* VFe2Cu (I-4m2): DFT-PBEsol (remark: doubtful) magnetic moment 0.64 μ_B/atom
* Ti4CuHg3 (I4/mmm): DFT (r2SCAN) magnetic moment 0.50 μ_B/atom
* TiRuAl2 (Fm-3m): hybrid DFT (HSE06) magnetic moment 0.09 μ_B/atom
* CaMnBr5Cl (P1): r²SCAN+rVV10 magnetic moment 0.38 μ_B/atom
* VCo2Zn (Fm-3m): DFT (r2SCAN) magnetic moment 0.28 μ_B/atom
* MoFe2GaN (P4/mmm): mBEEF magnetic moment 0.79 μ_B/atom
* ordered CoPt4Zn0.5Cd0.5 (I4/mmm): rev-vdW-DF2 magnetic moment 0.44 μ_B/atom
* MnGa4 (Im-3m), at 4 GPa: rSCAN magnetic moment 0.00 μ_B/atom
* FeCo2PdN (P4/mmm), +1.12% shear strain between [110] and [001]: DFT-PBEsol magnetic moment 1.19 μ_B/atom
* L21 NbCo2Al: DFT (r2SCAN) magnetic moment 0.50 μ_B/atom; vs lab value: saturation moment per atom 0.3375 μB
* ScCo4Au (F-43m): hybrid DFT (HSE06) magnetic moment 1.06 μ_B/atom
* ordered Ba0.5Sr0.5MnSnSb (Amm2): vdW-DF-cx magnetic moment 0.99 μ_B/atom
* Cu2MnSiSe4 (I-42m): DFT-PBEsol magnetic moment 0.62 μ_B/atom
* oxygen (P42/mnm): HSEsol magnetic moment 1.00 μ_B/atom
* Heusler MnPd2In, -1.5% biaxial strain in the (001) plane: DFT (LDA) magnetic moment 1.00 μ_B/atom
* CaFe2Si2 (I4/mmm), -1% uniaxial strain along [100]: DFT (LDA) magnetic moment 0.54 μ_B/atom
* MnPtCu2 (I4/mmm), +4.5% uniaxial strain along [110]: DFT (r2SCAN) magnetic moment 1.09 μ_B/atom
* CaFeOS (P21): PBEsol+SOC magnetic moment 0.00 μ_B/atom
* manganese aluminum boride MAB phase, +1% uniaxial strain along [100]: DFT (r2SCAN) magnetic moment 0.19 μ_B/atom
* MnCdTe2 (P-4m2): MS-PBEl magnetic moment 1.25 μ_B/atom
* M'-gadolinium tantalate, -1% biaxial strain in the (001) plane: r²SCAN0 magnetic moment 1.17 μ_B/atom; vs lab value: unstrained GdTaO4 (C2/c): saturation moment per atom 1.147 μB (powder, saturating magnetisation at 2 K and 9 T)
* MnIrPtAu (Pmmm): OFR2 magnetic moment 0.00 μ_B/atom
* NaMoTl2F6 (Fm-3m), -1% biaxial strain in the (111) plane: DFT (LDA) magnetic moment 0.30 μ_B/atom
* Na2NiO2 (P-3m1): DFT (LDA) magnetic moment 0.25 μ_B/atom
* Mg2V2IBr7 (Cm): vdW-DF-cx (remark: not the ground state) magnetic moment 0.50 μ_B/atom
* RuCoAl (Cmcm), +1.6% biaxial strain in the (001) plane, other dimensions held: hybrid DFT (HSE06) magnetic moment 0.96 μ_B/atom
* CoPd5 (P-62m), +2.25% biaxial strain in the (10-10) plane: DFT (r2SCAN) (remark: doubtful: the cell isn't fully relaxed) magnetic moment 0.64 μ_B/atom
* CsLi2CeCl6 (R-3): hybrid DFT (HSE06) magnetic moment 0.10 μ_B/atom
* nickel gallium sulfide (C2/m), -4.5% uniaxial strain along [010], other dimensions held: hybrid DFT (HSE06) magnetic moment 0.00 μ_B/atom
* MnAu2 (I4/mmm): hybrid DFT (HSE06) magnetic moment 1.46 μ_B/atom; vs lab value: saturation moment per atom 1.16 μB (tetragonal, in a saturating field, field-induced ferromagnetic state, extrapolated to infinite field and 0 K, magnetization)
* FeCo (Amm2): TASK magnetic moment 2.19 μ_B/atom; vs lab value: FeCo (ordered CsCl type, Pm-3m): saturation moment per atom 2.5 μB (298 K, atomically ordered, approximate value)
* KNdSe2 (R-3m): DFT (r2SCAN) magnetic moment 0.75 μ_B/atom